Simulation summary

Zr2Te3I (space group P-3m1) | r²SCAN+rVV10 | calculated density 6.16 g/cm³ | energy above the convex hull of competing phases 39 meV atom⁻¹ | crystal binding energy relative to isolated atoms 4.53 eV atom⁻¹ | DOS(EF) 0.41 per eV per atom
lithium superoxide (LiO2) (space group P21212), spin-restricted | r²SCAN+rVV10 | calculated density 2.56 g/cm³ | crystal binding energy relative to isolated atoms 3.45 eV atom⁻¹
thallium monobromide (TlBr) (space group P212121) | r²SCAN+rVV10 | calculated density 7.19 g/cm³ | energy above the convex hull of competing phases 30 meV atom⁻¹ | crystal binding energy relative to isolated atoms 2.84 eV atom⁻¹ [observed: TlBr (Pm-3m): density = 7.6 g/cm³, cohesive energy = 111.5 kcal/mol (experimental atomization energy per formula unit)]
Cd2GaSi2As5 (space group C2) | HSE06 | calculated band-gap energy 1.28 eV
RbLiS (space group P213) | HSE06 | calculated band-gap energy 3.75 eV
Mg(OH)2·H2O (space group P21) | r²SCAN+D3 | ΔHf -1.54 eV atom⁻¹
Ag3Au5Se4 (space group P1) | GGA-PBEsol | cell volume per atom 21.2 Å^3/atom
LuMn5Bi6 (space group C2/m) | r²SCAN | cell volume per atom 25.6 Å^3/atom
MgCo7 (space group Fm-3m) | r²SCAN | ΔHf 0.13 eV atom⁻¹
manganese(IV) selenite (Mn(SeO3)2) (space group P21/c) | a test of r²SCAN+rVV10's magnetic order (no splitting calculated) | mean AM spin splitting at the HSE06 level 0.000 eV
Zn2Mn3OsO8 (space group R-3m) | r²SCAN | calculated density 6.55 g/cm³ | crystal binding energy relative to isolated atoms 4.79 eV atom⁻¹ | DOS(EF) 0.236 per eV per atom
SbAsTe3 (space group R3m) | HSE06 | calculated smallest valence-to-conduction band separation at the same k-point 0.51 eV
NaTaCl6 (space group P312) | HSE06 | calculated smallest valence-to-conduction band separation at the same k-point 4.11 eV
platinous bromide (PtBr2) (space group R-3m) | HSE06+D3 | net magnetization 0.00 μB per atom
Rh3PdSi4 (space group R3), no spin | r²SCAN | cell volume per atom 13.1 Å^3/atom
CaFeSiO4 (space group Pnma) | r²SCAN+U | net magnetization 0.00 μB per atom
SrLaScO4 (space group Aem2) | GGA-PBE | cell volume per atom 15.0 Å^3/atom
K2Cu3GaTe4 (space group C222) | r²SCAN | net magnetization 0.00 μB per atom
tavorite-type lithium iron sulfate fluoride | r²SCAN+U | calculated density 3.24 g/cm³ | energy above the convex hull of competing phases 13 meV atom⁻¹ [observed: density = 3.23 g/cm³ (triclinic)]
CsRbSe (space group R-3) | GGA-PBE | ΔHf -0.99 eV atom⁻¹
RbFeAs (space group P4/nmm) | r²SCAN | net magnetization 0.00 μB per atom
Ru2Ga3 (space group I4/mmm), no spin | r²SCAN | elastic shear modulus 74 GPa | Young's modulus E 197 GPa
Ni2MnTeO6 (space group R3) | r²SCAN | ΔHf -1.32 eV atom⁻¹
Na2UF6 (space group P21/c) | r²SCAN+U | cell volume per atom 15.8 Å^3/atom [observed: Na2UF6 (P3): volume = 13.01 Å³/atom (diffraction)]
Y2ScAlO6 (space group P21/c) | r²SCAN | calculated density 5.12 g/cm³ | energy above the convex hull of competing phases 31 meV atom⁻¹ | crystal binding energy relative to isolated atoms 7.02 eV atom⁻¹
LuFeGa (space group Ama2) | r²SCAN | max. atomic moment 2.55 μ_B | saturation magnetic polarisation Js 0.00 T | Fermi-level spin polarization magnitude 0.0 % | ferromagnetic stabilization energy relative to the lowest competing magnetic order -4 meV per magnetic atom
matlockite lead chloride fluoride | HSE06 | calculated smallest valence-to-conduction band separation at the same k-point 4.57 eV | calculated density 7.00 g/cm³ | energy above the convex hull of competing phases -30 meV atom⁻¹ [observed: optical gap = 4.59 eV (single crystal, transmission edge), density = 7.16 g/cm³ (matlockite, calculated from measured cell, X-ray cell)]
magnesium iodate (Mg(IO3)2) (space group P21) | PBE0 | net magnetization 0.00 μB per atom
HgReF6 (space group R-3) | r²SCAN | cell volume per atom 14.8 Å^3/atom
Ga4AlN5 (space group P63mc) | r²SCAN | calculated density 5.58 g/cm³ | energy above the convex hull of competing phases 5 meV atom⁻¹ | crystal binding energy relative to isolated atoms 4.73 eV atom⁻¹
RbI3 (space group Pa-3) | HSE06 | calculated smallest valence-to-conduction band separation at the same k-point 2.79 eV
RbVI3 (space group P63/mmc) | r²SCAN | max. atomic moment 2.62 μ_B | saturation magnetic polarisation Js 0.00 T | ferromagnetic stabilization energy relative to the lowest competing magnetic order -74 meV per magnetic atom [observed: ordered moment = 1.4 μB (for V, extrapolated to 0 K)]